First-principles data

CsSmGeSe4 [P212121]; r2SCAN+D3; V/N: 31 Å³ per atom [observed: volume = 31.04 Å³/atom (298 K, diffraction)]
chalcopyrite CdGeAs₂ [No. 122]; r2SCAN+D3; heat of formation: -0.1 eV per atom [observed: formation enthalpy = -64.8 kJ/mol]
cubic Sr(NO₃)₂ [No. 205]; PBE; isotropic shear modulus: 10.5 GPa; orientation-averaged Young's modulus: 28.0 GPa; aggregate Poisson's ratio: 0.338; elastic stiffness c11: 38.1 GPa; elastic stiffness c12: 24.3 GPa; elastic stiffness c13: 24.3 GPa [observed: shear modulus = 11.5 GPa (293 K, Hill average of single-crystal elastic constants), Young's modulus = 30.9 GPa (293 K, Hill average of single-crystal elastic constants), Poisson's ratio = 0.302 (298 K, Hill average of single-crystal elastic constants), C11 = 42.5 GPa (at 293 K), C12 = 29.21 GPa (293 K, ultrasonic)]
MAX-phase Ti₂AlN; r2SCANh; Debye temperature TD: 778 K [observed: Debye temperature = 730 K (polycrystal, from elastic constants, ultrasonic pulse echo)]
cubic Pd₂ZrGa [No. 225]; optB88-vdW; heat of formation: -0.7 eV per atom
LaV2Al20 [Fd-3m]; AM05; heat of formation: -0.2 eV per atom
delafossite CuFeO2 [R-3m]; r2SCAN+D3; heat of formation: -1.2 eV per atom [observed: formation enthalpy = -127.3 kcal/mol (single crystal, 298 K)]
rhombohedral YFe₃ [No. 166]; vdW-DF2; heat of formation: -0.1 eV per atom